Simulation summary

Crystal; Space group; System; lab value; Method; Remark; Result
Sr2NiIrO6; No. 1; -; -; r²SCAN+U; has imaginary modes; "most negative vibrational frequency of the lattice -48 1/cm; phonon cut-off frequency ν_max 761 1/cm"
Sr2InTaO6; No. 225; -; -; r2SCAN meta-GGA; has imaginary modes; "electronic dielectric constant 4.05; refraction index 2.01; birefringence Δn 0.000; below-gap reflectance 0.113; α_e 16.4 Å³ per formula unit; highest longitudinal-optic (LO) polar mode frequency 781 1/cm"
tetragonal CsPb2Cl5; -; -; optical gap = 4.27 eV (tetragonal layered, optical absorption); r²SCAN+rVV10; -; "theoretical smallest direct band-gap energy E_g,dir 4.39 eV; bandgap calculated with spin–orbit coupling (SOC) 3.46 eV"
BaZn2Si2; No. 139; -; -; r2SCAN meta-GGA; -; "coefficient of thermal expansion (CTE) in the a direction at 300 K 18.2 10⁻⁶/K; thermal expansion coefficient along the b axis at 300 K 18.2 10⁻⁶/K; c-axis CTE at 300 K 9.9 10⁻⁶/K"
NASICON-type AgSn2(PO4)3; -; hole-type charge carriers; -; HSE06 + SOC; The holes are so heavy that they may hop rather than move in bands, which the calculation assumes; "Seebeck coefficient at 900 K and a carrier concentration of 1e+18 cm⁻³ 790 μV/K; Seebeck coefficient at 900 K and a carrier concentration of 1e+19 cm⁻³ 591 μV/K; Seebeck coefficient at 900 K and a carrier concentration of 1e+20 cm⁻³ 393 μV/K; Seebeck coefficient at 900 K and a carrier concentration of 1e+21 cm⁻³ 192 μV/K"
NaMgAs; P4/nmm; -; -; r2SCAN meta-GGA; -; isochoric specific heat capacity (298 K) 0.573 J g⁻¹ K⁻¹
Cs2NaCoF6; C2/m; -; -; r²SCAN+U; -; "per-axis rms displacement of Cs atoms from equilibrium at 0 K 0.046 Å; per-axis rms displacement of Na atoms from equilibrium at 0 K 0.064 Å; per-axis rms displacement of Co atoms from equilibrium at 0 K 0.042 Å; per-axis rms displacement of F atoms from equilibrium at 0 K 0.070 Å"
B-type gadolinium disilicate; -; -; -; r2SCAN meta-GGA; -; isochoric specific heat capacity (298 K) 0.392 J g⁻¹ K⁻¹
BaCaCuO3; No. 12; -; -; r2SCAN meta-GGA; without LO-TO splitting; ω_max(Γ) 532 1/cm
HgC4N3H5Cl2; P21/m; -; -; r²SCAN+rVV10; -; "first moment of the normalized mercury partial phonon density of states 65 1/cm; first moment of the normalized carbon partial phonon density of states 876 1/cm; first moment of the normalized nitrogen partial phonon density of states 688 1/cm; first moment of the normalized hydrogen partial phonon density of states 1681 1/cm; first moment of the normalized chlorine partial phonon density of states 151 1/cm"
indium(II) selenide (InSe); No. 12; evaluated at temperature T = 600 K; -; r²SCAN+rVV10; -; "median v_g (heat carriers, lowest-κ direction) 0.88 km s⁻¹; median lifetime of heat-carrying phonons along the direction of lowest thermal conductivity 8.5 ps"
melilite-type Y2Be2GeO7; -; -; -; r2SCAN meta-GGA; signs depend on the cell's orientation; "piezoelectric matrix element e14 (stress-charge form) 0.23 C/m2; piezoelectric matrix element e36 (stress-charge form) 0.20 C/m2"